Calculated properties

Mg2ZnCd3O6 (space group Cm); r²SCAN; lattice constant a 17.90 Å; lattice constant b 3.368 Å; lattice constant c 5.869 Å
SnSeTe (space group P3m1); GGA-PBEsol; lattice constant a 4.106 Å; lattice constant c 5.529 Å; density 6.693 g/cm³; mean distance to the nearest neighbour 2.883 Å; shortest distance between two atoms 2.844 Å
Mg6CrZnO8 (space group P4/mmm), P-on-O substitution (P_O) (next to 4 Mg and 2 Zn), 1 in every 16 substituted; GGA-PBEsol; lattice constant a 4.292 Å; lattice constant c 8.775 Å; mean distance from the doped site to its 6 nearest neighbours 2.288 Å; change in volume per atom 5.824 %
NbWAl6 (space group Cmmm); r²SCAN; lattice constant a 5.383 Å; lattice constant b 8.410 Å; lattice constant c 5.388 Å
ordered Ga0.5Al1.5O3 (space group R3), Cd-on-Ga substitution (Cd_Ga), 1 in every 4 substituted; GGA-PBEsol; lattice constant a 4.872 Å; lattice constant c 13.20 Å; mean distance from the doped site to its 6 nearest neighbours 2.189 Å; change in volume per atom 2.259 %
B2 CaTl, Hf-on-Ca substitution (Hf_Ca), with 3.12% hafnium; r²SCAN; lattice constant a 3.847 Å; mean distance from the doped site to its 8 nearest neighbours 3.140 Å; change in volume per atom -0.861 %
Li2TaNbO6 (space group Amm2); GGA-PBE; lattice constant a 5.674 Å; lattice constant b 6.635 Å; lattice constant c 7.633 Å
C15 TaCo2 (space group Fd-3m), Ni substituting for Co, 1 in 16; GGA-PBE; lattice constant a 6.721 Å; mean distance from the doped site to its 6 nearest neighbours 2.383 Å; change in volume per atom 0.126 %
Li2VBiO6 (space group R3); GGA-PBEsol; lattice constant a 5.206 Å; lattice constant c 14.05 Å; density 5.584 g/cm³; mean distance to the nearest neighbour 1.919 Å; mean distance from Li to its 3 nearest neighbours 2.039 Å
PtNi3Si4 (space group Amm2); GGA-PBEsol; lattice constant a 3.341 Å; lattice constant b 6.079 Å; lattice constant c 9.523 Å
MgZn2O3 (space group P3m1), Cu-on-Zn substitution (Cu_Zn) (site 3 of 4), with 25% copper; GGA-PBE; lattice constant a 3.281 Å; mean distance from the doped site to its 4 nearest neighbours 1.992 Å; change in volume per atom -0.712 %
InGa2N3 (space group P63mc); GGA-PBEsol; lattice constant a 3.292 Å; lattice constant c 16.21 Å
Li2SnWO6 (space group R3), Cd-on-Li substitution (Cd_Li) (site 1 of 2), 1 in every 8 substituted; r²SCAN; lattice constant a 5.200 Å; lattice constant c 13.77 Å; mean distance from the doped site to its 3 nearest neighbours 2.151 Å; change in volume per atom 3.296 %
LuYO3 (space group P3m1); GGA-PBE; lattice constant a 3.618 Å; lattice constant c 5.834 Å; density 7.833 g/cm³; mean distance to the nearest neighbour 2.246 Å; mean distance from Lu to its 7 nearest neighbours 2.342 Å
GeSi2N4 (space group Imma); GGA-PBEsol; lattice constant a 5.584 Å; lattice constant b 5.604 Å; lattice constant c 7.915 Å
GaAlO3 (space group P-1), In-on-Al substitution (In_Al), 1 in every 6 substituted; GGA-PBEsol; lattice constant a 3.014 Å; lattice constant b 5.778 Å; lattice constant c 6.267 Å; mean distance from the doped site to its 6 nearest neighbours 2.144 Å; change in volume per atom 3.842 %
Re2C (space group P63/mmc); r²SCAN; lattice constant a 2.847 Å; lattice constant c 9.840 Å [expt.: a = 2.842, c = 9.858 Å (powder XRD)]
MgY2 (space group R32), La-on-Y substitution (La_Y) (next to 4 Mg and 8 Y), 1 in every 16 substituted; GGA-PBEsol; lattice constant a 5.922 Å; lattice constant c 16.79 Å; mean distance from the doped site to its 12 nearest neighbours 3.443 Å; change in volume per atom 0.697 %
LiPd2Sn, film, in (110) orientation,, with a thickness of about 9 Å; GGA-PBE; lattice constant a 4.491 Å; lattice constant b 6.352 Å; mean distance to the nearest neighbour 2.671 Å; height between the outermost atoms 7.006 Å
ordered Ge1.5Si1.5N4 (space group Pm), Ga-on-Ge substitution (Ga_Ge) (site 2 of 3), 1 in every 6 substituted; GGA-PBEsol; lattice constant a 7.848 Å; lattice constant b 2.998 Å; lattice constant c 7.907 Å; mean distance from the doped site to its 4 nearest neighbours 1.852 Å; change in volume per atom 0.887 %
ZrTiGe2Si2 (space group P2); GGA-PBE; lattice constant a 5.066 Å; lattice constant b 8.674 Å; lattice constant c 5.134 Å; β of the conventional cell 119.4 °
InGaAsBi (space group R3m); r²SCAN; lattice constant a 4.402 Å; lattice constant c 21.57 Å
B2 LuAu (space group Pm-3m); GGA-PBE; lattice constant a 3.537 Å; density 13.96 g/cm³; mean distance to the nearest neighbour 3.063 Å; shortest distance between two atoms 3.063 Å [expt.: a = 3.495 Å (CsCl type, 298 K)]
Cd2SeTe (space group P3m1), Sb substituting for Te, 1 in 9; GGA-PBE; lattice constant a 4.517 Å; lattice constant c 7.471 Å; mean distance from the doped site to its 4 nearest neighbours 2.782 Å; change in volume per atom -0.235 %
MgO2 (space group Pa-3), Cl substituting for O, 6.25% Cl; GGA-PBE; lattice constant a 4.991 Å; mean distance from the doped site to its nearest neighbour 2.165 Å; change in volume per atom 6.451 %
InGa2As3 (space group Imm2); LDA; lattice constant a 4.067 Å; lattice constant b 12.21 Å; lattice constant c 5.765 Å; density 5.559 g/cm³; mean distance to the nearest neighbour 2.461 Å; shortest distance between two atoms 2.437 Å
CsAlO2 (space group Fd-3m), F-on-O substitution (F_O), 1 in every 16 substituted; LDA; lattice constant a 8.097 Å; mean distance from the doped site to its 2 nearest neighbours 1.864 Å; change in volume per atom 1.438 %
MnS (space group R-3m), Se-on-S substitution (Se_S), 1 in every 14 substituted; GGA-PBEsol; lattice constant a 3.585 Å; lattice constant c 8.684 Å; mean distance from the doped site to its 6 nearest neighbours 2.625 Å; change in volume per atom 1.000 %
R8 Ge, substitutional Mn (Mn_Ge) (site 1 of 2), 6.25% Mn doping, +2.4% biaxial strain in the (0001) plane; GGA-PBE; lattice constant a 10.26 Å; lattice constant c 5.671 Å; mean distance from the doped site to its 4 nearest neighbours 2.550 Å; change in volume per atom -3.661 %
TaW3 (space group Fm-3m); LDA; lattice constant a 6.315 Å; density 19.32 g/cm³; mean distance to the nearest neighbour 2.735 Å; shortest distance between two atoms 2.735 Å
Hf2Nb2C2PN (space group I4/mmm), B substituting for N, 1 in 4; GGA-PBEsol; lattice constant a 4.712 Å; lattice constant c 9.258 Å; mean distance from the doped site to its 6 nearest neighbours 2.237 Å; change in volume per atom 1.139 %
SrHfTa2O8 (space group Cm); GGA-PBEsol; lattice constant a 15.08 Å; lattice constant b 3.865 Å; lattice constant c 5.594 Å; density 7.753 g/cm³; mean distance to the nearest neighbour 1.979 Å; β of the conventional cell 96.64 °